Simulation summary

1. Ge2NbTa [P-6m2, hexagonal]: r2SCAN volume 22 Å³ per atom
2. LaGe2 (lanthanum digermanide) [I4/mmm, tetragonal]: r2SCAN volume 27 Å³ per atom
3. zinc-blende AlAs [F-43m]: MACE-MPA-0 (machine-learned potential) volume 23 Å³ per atom [measured: volume 22.67 Å³/atom (diffraction)]
4. MgCd [Pmma]: r2SCAN volume 21 Å³ per atom [measured: volume 21.31 Å³/atom (diffraction)]
5. Rb2AgBiCl6 [Fm-3m]: SCAN volume 31 Å³ per atom
6. zinc-blende BeS [F-43m], -0.5% uniaxial strain along [110]: LDA volume 14 Å³ per atom
7. Al4Pt [I4/mmm, tetragonal]: EAM (force field) volume 16 Å³ per atom
8. GePtZr [F-43m, cubic]: PBEsol volume 19 Å³ per atom [measured: GePtZr (Pnma): volume 16.91 Å³/atom (295 K, diffraction)]
9. body-centered cubic lithium, -2.25% (111) biaxial strain: MEAM (force field) volume 21 Å³ per atom [measured: unstrained Li (Im-3m): volume 21.61 Å³/atom (293 K, diffraction)]
10. antifluorite Rb2S [Fm-3m]: PBEsol volume 38 Å³ per atom [measured: volume 37.31 Å³/atom (diffraction)]
11. C2HfTa [P-3m1, trigonal]: PET-OMAD-S (machine-learned potential) volume 12 Å³ per atom
12. GaBNP [P3m1], +2.4% biaxial strain in the (0001) plane: PBEsol volume 12 Å³ per atom
13. Al (aluminum), P = 6 GPa: PET-OMAD-S (machine-learned potential) volume 15 Å³ per atom [measured: Al (Fm-3m) at ambient pressure: volume 16.41 Å³/atom (diffraction)]
14. AlCo2Ta [P4/mmm, tetragonal]: LDA volume 12 Å³ per atom
15. Cu3Au-type Ir3Nb: PET-MAD-S 1.6 (machine-learned potential) volume 15 Å³ per atom [measured: volume 14.72 Å³/atom (diffraction)]
16. zinc-blende cadmium sulfide: MACE-MPA-0+D3(BJ) (machine-learned potential) volume 25 Å³ per atom [measured: volume 24.81 Å³/atom (diffraction)]